First-principles data

K2NiF4-type K₂MgF₄(001) by r²SCAN => E_surf 0.23 J/m2
monoclinic Sr₂Sn(OH)₈(100) in P2₁/c, no. 14 by r²SCAN => ionisation energy 5.70 eV
tetragonal TaW₇ in P4/mmm, no. 123 by r²SCAN => ρ_calc 18.90 g cm⁻³, energy relative to competing phases 2 meV/atom, cohesive energy 8.02 eV/atom, electronic DOS g(EF) 0.31 per eV per atom
tetragonal NdBiO₂Br₂ in P4mm, no. 99 by r2SCAN+D4 => bulk modulus 41 GPa
1T-SnSe₂ by r2SCAN+rVV10 => V/N 26.3 Å3/atom [measured: volume = 25.73 Å³/atom (diffraction)]
SmCo2Si2 in I4/mmm by r²SCAN (remark: 4f moments left out) => magnetic moment per atom 0.00 μB per atom
triclinic Ga₈Al₈As₈P₇N in P1, no. 1 by r2SCANh => formation enthalpy -0.56 eV/atom
hexagonal EuTl₃ in P6₃/mmc, no. 194 by r2SCAN+rVV10 => elongation of the Wulff shape 1, flatness of the Wulff construction 1.01, weighted surface energy of the Wulff shape 0.712 J/m2, formation energy of a 5 nm nanoparticle -0.208 eV/atom, ECS sphericity 0.97
tetragonal Tl₂₄Hg₇CdBr₄₀ in I4̄m2, no. 119 by HSEsol => V/N 31.7 Å3/atom
hexagonal SmNiIn(112̄1) in P6̄2m, no. 189 by r²SCAN => E_ads(H) from r2SCAN -0.771 eV, E_ads of CO (r2SCAN) -1.76 eV, r2SCAN adsorption energy of H relative to that of CO 0.99 eV
Nd8P4S3 in C2/m by r2SCAN+rVV10 => V/N 26.1 Å3/atom
ScPdSi in Pnma by r²SCAN => V/N 16.5 Å3/atom
pretulite (ScPO₄), Li interstitial defect by r2SCAN, against HSE06's band edges => depth of the donor charge transition level from the CBM 1.29 eV, energy separation between the deepest defect level and the nearest band edge 1.29 eV
Ba2Ir3O8 in C2/m, neutral O vacancy by r²SCAN => net moment change per monovacancy (ΔM_vac) 0.00 μ_B
Ni5RhIn3Ge3 in Pmm2, (100) surface by BEEF-vdW, on RPBE's structures => H adsorption energy (BEEF-vdW) -0.46 eV, S adsorption energy (BEEF-vdW) -1.33 eV, hydrogen adsorption energy minus sulfur adsorption energy with the BEEF-vdW functional 0.87 eV
Cu3GeP7 in P21/m by HSE06 => calculated minimum direct band gap 0.83 eV